First-principles data

With B3PW91, we obtain for Cs2B2ZrO6 in No. 166 (remark: doubtful: it relaxed to a cell whose proportions differ from the given one's by over 8%) a V/N of 18.2 A^3/atom. With r2SCAN+rVV10, we obtain for alpha-PbO in P4/nmm (-1.5% biaxial strain in the (110) plane) a V/N of 19.3 A^3/atom. As measured, unstrained PbO (P4/nmm) has a volume of 19.68 Å³/atom (77 K, diffraction). Calculations on LuRb3Cl6 in No. 148 with r2SCAN+D3(BJ)-ATM yield a V/N of 33.8 A^3/atom. Calculations on SnCuBaGe2 in No. 107 with HSE06 yield a V/N of 23.4 A^3/atom. With r2SCAN, we obtain for KNaBr2 in No. 225 a V/N of 28.5 A^3/atom. Calculations on CaRb2F4 in No. 139 with PBEsol yield a V/N of 19.4 A^3/atom. Calculations on Bi2OS2 in No. 129 with HSE06+D3 yield a V/N of 21.5 A^3/atom. Calculations on Heusler GaMnCo2 in No. 225 with r2SCAN+rVV10 yield a V/N of 11.3 A^3/atom. With AM05, we obtain for Li2GeSe2Te in No. 44 (+3% biaxial strain in the (001) plane) a V/N of 26.4 A^3/atom. With HISS, we obtain for Fe4Cu5 in I4/mmm (remark: doubtful: it relaxed to a cell whose proportions differ from the given one's by over 8%) a V/N of 13.0 A^3/atom. Calculations on Al2SnTe in I-42d with PBEsol+D3 yield a V/N of 29.4 A^3/atom. With PET-OMat-S (machine-learned potential), we obtain for IrW in No. 123 a V/N of 15.2 A^3/atom. In the lab, IrW (Pmma) shows a volume of 14.78 Å³/atom (diffraction).